DFT-PBEsol predicts that PtRh₅ (space group P6̄2m) has a density of electronic states g(E) within roughly 0.2 eV on either side of the Fermi level of 1.750 states/eV per atom, a G_Hill of 110.5 GPa, a Hill-averaged Young's modulus of 294.3 GPa, an elastic stiffness c11 of 474.9 GPa, an elastic stiffness c12 of 183.2 GPa and an elastic stiffness c13 of 213.2 GPa.

DFT-HSE06 predicts that Au₂AgAl (space group P4/mmm) has a density of electronic states g(E) within roughly 0.2 eV on either side of the Fermi level of 0.217 states/eV per atom and an avg. Fermi velocity vF of 13.14 10⁵ m/s.

r2SCAN-L gives Zn₃Si (space group P6₃/mmc) (keeping the Cu₃Si lattice) a density of electronic states g(E) within roughly 0.2 eV on either side of the Fermi level of 0.313 states/eV per atom.

r2SCAN+SOC gives ScNi₅ (space group Cmmm) a density of electronic states g(E) within roughly 0.2 eV on either side of the Fermi level of 0.833 states/eV per atom, a largest atomic spin magnetic moment of 0.536 μB and a magnitude of the largest atomic orbital magnetic moment of 0.038 μB.

HISS gives TiCuAl₂ (space group P4/mmm) (keeping the ScCuAl₂ lattice) a density of electronic states g(E) within roughly 0.2 eV on either side of the Fermi level of 0.380 states/eV per atom and an avg. Fermi velocity vF of 5.666 10⁵ m/s.

MS-PBEl predicts that LaHfAs (space group P4/nmm) has a density of electronic states g(E) within roughly 0.2 eV on either side of the Fermi level of 0.691 states/eV per atom.

HISS+SOC gives HfRhPtZn (space group I4̄m2) a density of electronic states g(E) within roughly 0.2 eV on either side of the Fermi level of 0.224 states/eV per atom and an avg. Fermi velocity vF of 9.060 10⁵ m/s.

DFT-PBEsol predicts that Y2LuInO (space group P4/mmm) has a density of electronic states g(E) within roughly 0.2 eV on either side of the Fermi level of 0.589 states/eV per atom, a G_Hill of 53.54 GPa, a Hill-averaged Young's modulus of 134.1 GPa, an elastic stiffness c11 of 161.8 GPa, an elastic stiffness c12 of 38.96 GPa and an elastic stiffness c13 of 59.59 GPa.

DFT (LDA) predicts that Ni6Ge2Si (space group P-62m) (-2% biaxial strain in the (0001) plane) has a density of electronic states g(E) within roughly 0.2 eV on either side of the Fermi level of 0.296 states/eV per atom.

DFT-PBEsol predicts that V₈Pt (space group I4/mmm) has a density of electronic states g(E) within roughly 0.2 eV on either side of the Fermi level of 0.996 states/eV per atom, a G_Hill of 70.66 GPa, a Hill-averaged Young's modulus of 191.1 GPa, an elastic stiffness c11 of 342.7 GPa, an elastic stiffness c12 of 152.1 GPa and an elastic stiffness c13 of 164.0 GPa.

DFT-r2SCAN gives Rh₂PtGa (space group P4/mmm) (keeping the Rh₂PtSn lattice) a density of electronic states g(E) within roughly 0.2 eV on either side of the Fermi level of 0.850 states/eV per atom, an avg. Fermi velocity vF of 3.935 10⁵ m/s, an isotropically averaged Drude plasma energy of 5.321 eV, an in-plane Drude plasma frequency of 5.095 eV, a Drude plasma energy ħω_p along the c axis of 5.748 eV and an orientation-averaged ρλ product of 8.481 10⁻¹⁶ Ω m².

LDA (VWN) gives Mg₂Pt₅Cu (space group I4/mmm) a density of electronic states g(E) within roughly 0.2 eV on either side of the Fermi level of 0.594 states/eV per atom.

optB88-vdW predicts that Ba₂Co₃S₅ (space group Cmmm) (remark: not the ground state) has a density of electronic states g(E) within roughly 0.2 eV on either side of the Fermi level of 0.856 states/eV per atom, a spin polarisation near the Fermi level of -76.95 % and a largest atomic spin magnetic moment of 2.041 μB.

rVV10+SOC gives HfMoSe₂Te₂ (space group P6̄m2) (keeping the TiMoSe₂Te₂ lattice) a density of electronic states g(E) within roughly 0.2 eV on either side of the Fermi level of 0.571 states/eV per atom.

DFT (LDA) gives CaZrIr (space group P4/nmm) a density of electronic states g(E) within roughly 0.2 eV on either side of the Fermi level of 1.043 states/eV per atom.

LDA+SOC gives MnAlTe (space group F4̄3m) (remark: not the ground state) a density of electronic states g(E) within roughly 0.2 eV on either side of the Fermi level of 1.111 states/eV per atom, a largest atomic spin magnetic moment of 3.423 μB and a magnitude of the largest atomic orbital magnetic moment of 0.050 μB.

DFT (LDA) predicts that YAgCuSi₂ (space group I4̄m2) has a density of electronic states g(E) within roughly 0.2 eV on either side of the Fermi level of 0.207 states/eV per atom.

PBEsol+SOC gives Zr₂Sn (space group I4/mmm) a density of electronic states g(E) within roughly 0.2 eV on either side of the Fermi level of 0.812 states/eV per atom.

DFT (LDA) gives CaScLi₂Ga₂ (space group P3̄m1) a density of electronic states g(E) within roughly 0.2 eV on either side of the Fermi level of 0.631 states/eV per atom.

TASK predicts that In₂GaP₂Bi (space group Cm) has a density of electronic states g(E) within roughly 0.2 eV on either side of the Fermi level of 0.014 states/eV per atom.

DFT-HSE06 predicts that BaAl₄GeSi₂ (space group P4/mmm) has a density of electronic states g(E) within roughly 0.2 eV on either side of the Fermi level of 0.388 states/eV per atom.

PBEsol+D3(BJ) gives Si5C (space group I-4m2) (at 2.5 GPa) a density of electronic states g(E) within roughly 0.2 eV on either side of the Fermi level of 0.059 states/eV per atom.

PBEsol+D3(BJ) predicts that BaHgAsH (space group P4/nmm) has a density of electronic states g(E) within roughly 0.2 eV on either side of the Fermi level of 0.125 states/eV per atom.

DFT-r2SCAN predicts that NiAs-type scandium monotelluride has a density of electronic states g(E) within roughly 0.2 eV on either side of the Fermi level of 0.773 states/eV per atom.

DFT (LDA) predicts that Fe₄Ni₅ (space group I4/mmm) has a density of electronic states g(E) within roughly 0.2 eV on either side of the Fermi level of 1.132 states/eV per atom, a spin polarisation near the Fermi level of -67.10 % and a largest atomic spin magnetic moment of 2.576 μB.

DFT-r2SCAN gives rock-salt TaC (space group Fm-3m) (+4.5% uniaxial strain along [110], other dimensions held) a density of electronic states g(E) within roughly 0.2 eV on either side of the Fermi level of 0.316 states/eV per atom, an avg. Fermi velocity vF of 9.517 10⁵ m/s, an isotropically averaged Drude plasma energy of 8.161 eV, an orientation-averaged ρλ product of 7.231 10⁻¹⁶ Ω m², a ΔE vs. the undeformed cell of 38.48 meV atom⁻¹ and an applied uniaxial stress (σ > 0 for tension) of 23.86 GPa. When unstrained TaC (Fm-3m) is measured, the plasma energy is 7.9 eV (fit to optical phase data).

HISS+SOC gives ditungsten nitride (W₂N) (space group Pnnm) (keeping the Nb₂N lattice) a density of electronic states g(E) within roughly 0.2 eV on either side of the Fermi level of 0.394 states/eV per atom.

DFT-PBEsol gives MgCeCo₂P₂ (space group P3̄m1) a density of electronic states g(E) within roughly 0.2 eV on either side of the Fermi level of 1.270 states/eV per atom, a G_Hill of 80.48 GPa, a Hill-averaged Young's modulus of 202.7 GPa, an elastic stiffness c11 of 257.9 GPa, an elastic stiffness c12 of 95.24 GPa and an elastic stiffness c13 of 81.13 GPa.

DFT-r2SCAN gives AlHfPd₂ (space group P4/mmm) a density of electronic states g(E) within roughly 0.2 eV on either side of the Fermi level of 0.698 states/eV per atom, an avg. Fermi velocity vF of 4.685 10⁵ m/s, an isotropically averaged Drude plasma energy of 6.196 eV, an in-plane Drude plasma frequency of 6.704 eV, a Drude plasma energy ħω_p along the c axis of 5.028 eV and an orientation-averaged ρλ product of 8.069 10⁻¹⁶ Ω m².

LAK predicts that HfPt2Ni (space group P4/mmm) has a density of electronic states g(E) within roughly 0.2 eV on either side of the Fermi level of 0.158 states/eV per atom and an avg. Fermi velocity vF of 3.652 10⁵ m/s.

TM predicts that Nb₂VZn (space group P4/mmm) has a density of electronic states g(E) within roughly 0.2 eV on either side of the Fermi level of 0.868 states/eV per atom and an avg. Fermi velocity vF of 3.273 10⁵ m/s.

DFT-PBEsol predicts that Mg₃Y₃AgSi₂ (space group P6̄2m) has a density of electronic states g(E) within roughly 0.2 eV on either side of the Fermi level of 0.340 states/eV per atom, a G_Hill of 51.35 GPa, a Hill-averaged Young's modulus of 125.3 GPa, an elastic stiffness c11 of 134.0 GPa, an elastic stiffness c12 of 29.66 GPa and an elastic stiffness c13 of 57.84 GPa.